Measurements on GaAs (F-43m) find a band gap of 1.42 eV (300 K, bulk). At the DFT (r2SCAN) level, gallium arsenide shows a calculated smallest direct gap of 0.913 eV.
At the HSE06+D3(BJ) level, the (100) CaMgH4 surface in P21/m (d_slab = 11.5 Å) shows a calculated smallest direct gap of 4.082 eV.
At the HSE06@PBE level, BiSbS3 in Cm shows a calculated smallest direct gap of 1.240 eV.
According to hybrid DFT (HSE06), an atomically thin sheet of CuGaBr4 in P2/m (layer count 1) has a calculated smallest direct gap of 1.847 eV.
Experimentally, bulk AgGaS2 (I-42d) has a band gap of 2.7 eV (300 K, thermal gap). According to PBE0@PBE, the (110) chalcopyrite silver gallium sulfide surface (d_slab = 12.0 Å) has a calculated smallest direct gap of 3.511 eV.
Experiment gives bulk SnS2 (P-3m1) a smallest direct gap of 2.88 eV (optical measurement). At the PBE+D3 level, an atomically thin sheet of 4H-tin disulfide (4-layer stack) shows a calculated smallest direct gap of 1.561 eV.
Experimentally, bulk CdS (wurtzite, P63mc) has a band gap of 2.42 eV (at Γ). At the vdW-DF2 level, the (10-10) facet of greenockite (cadmium sulfide) (d_slab = 10.9 Å) shows a calculated smallest direct gap of 1.490 eV.
At the DFT (LDA) level, In6Se5S in Cm shows a calculated smallest direct gap of 0.310 eV.
According to DFT (r2SCAN), the (11-20) NiTeSe surface in P3m1 (d_slab = 3.7 Å) has a calculated smallest direct gap of 0.640 eV.
According to rev-vdW-DF2, an atomically thin sheet of Janus SnSSe in P3m1 (2-layer stack) has a calculated smallest direct gap of 1.095 eV.
In experiments on bulk BiOI (P4/nmm), the smallest direct gap is 1.94 eV (298 K, optical absorption). At the PBE+D3(BJ) level, an atomically thin sheet of matlockite-type bismuth oxyiodide (layer count 1) shows a calculated smallest direct gap of 2.002 eV.
At the LDA+U level, the (100) surface of SbVO4 in I-4m2 (3.9 Å film) shows a calculated smallest direct gap of 2.802 eV.
According to HSE06@PBE, the (100) In2AlAs3 surface in I-4m2 (d_slab = 8.4 Å) has a calculated smallest direct gap of 1.687 eV.
At the DFT-PBEsol level, the (11-20) surface of CdZnS2 in P3m1 (3.9 Å film) shows a calculated smallest direct gap of 2.663 eV.
At the HSEsol level, ScHO2 in Cmc21 shows a calculated smallest direct gap of 6.222 eV.
At the PBE+D3(BJ) level, an atomically thin sheet of β-hafnium nitride bromide (layer count 1) shows a calculated smallest direct gap of 2.416 eV.